Task: estimate the r2SCAN result for the Au-Pb compound Au₃Pb [Pm3̄m] (on the lattice of Pd3Pb).
Answer: N(E) within ~0.2 eV of EF 0.312 states/eV per atom

Q: What does PBEsol give for TaW [P4/nmm] (2 + 2 superlattice)?
A: The phonon contribution to the basal-plane electrical resistivity at 300 K is 4.954 uOhm cm, the phonon contribution to the c-axis resistivity at 300 K is 5.450 uOhm cm, the λ is 0.278 and the electronic mean free path ℓ at 300 K is 14.89 nm.

Q: What does PBEsol give for AlBN2 [P-4m2] (+1% biaxial strain in the (110) plane)?
A: The bulk elastic modulus is 256 GPa.

Task: estimate the GW (G0W0@PBE) result for zinc-blende AlSb (at 4 GPa).
Answer: computed band-gap energy 1.61 eV
In the lab, AlSb (sphalerite, F-43m) at ambient pressure shows a band gap of 1.6 eV (298 K).

Q: What does PBEsol give for CaCuO2 [P4/mmm]?
A: The N(E) within ~0.2 eV of EF is 0.174 states/eV per atom, the mean magnitude of the group velocity on the Fermi surface is 6.744 10⁵ m/s, the free-carrier plasma energy averaged over all directions is 4.354 eV, the basal-plane Drude plasma energy ħω_p is 5.315 eV, the ħω_p,c is 0.613 eV and the mean ρ0 × λ over crystal directions is 18.27 10⁻¹⁶ Ω m².

Task: estimate the PBEsol result for the Ti-Pt-Al compound TiPtAl₂ [P3m1].
Answer: volume 15.5 Å³/atom

Q: What does LDA give for SrFI [P4/nmm]?
A: The computed band-gap energy is 4.14 eV.

Task: estimate the PBEsol result for sphalerite (ZnS) (-0.8% biaxial strain in the (001) plane) (remark: doubtful).
Answer: lattice strain perpendicular to the (001) planes 0.972 %

Q: What does PBEsol give for AgInTe₂ chalcopyrite?
A: The VRH shear modulus G is 14.41 GPa, the Young's modulus (Voigt–Reuss–Hill average) is 39.04 GPa, the C11 is 56.29 GPa, the C12 is 38.72 GPa, the C13 is 38.85 GPa and the C33 is 56.09 GPa.

Q: What does PET-MAD-S 1.6 (machine-learned potential) give for the sodium cadmium silicide NaCdSi [P4/nmm]?
A: The enthalpy of formation is 0.11 eV per atom.

Q: What does PBEsol give for GaAlBAs3 [P3m1] (+1% biaxial strain in the (11-20) plane)?
A: The lowest Γ-point phonon frequency excluding acoustic modes (imaginary reported as negative) is 59.46 cm-1, the κl,avg (300 K) is 22.77 W/mK, the κL (⊥ c, 300 K) is 25.52 W/mK, the lattice thermal conductivity κL along c at 300 K is 17.27 W/mK and the orientation-averaged phonon thermal conductivity at 300 K for isotopically pure material is 23.11 W/mK.

Q: What does PBEsol give for the barium cadmium antimonide BaCd₂Sb₂ [P3̄m1]?
A: The mass per unit volume is 6.396 g/cm³, the mean nearest-neighbour distance is 2.995 Å, the lattice parameter a is 4.771 Å, the c-axis lattice parameter is 7.977 Å and the average nearest-neighbor distance at the 4-coordinate Sb site is 2.901 Å.
Experimentally, it has a = 4.77, c = 8.08 Å (single crystal, single-crystal X-ray diffraction).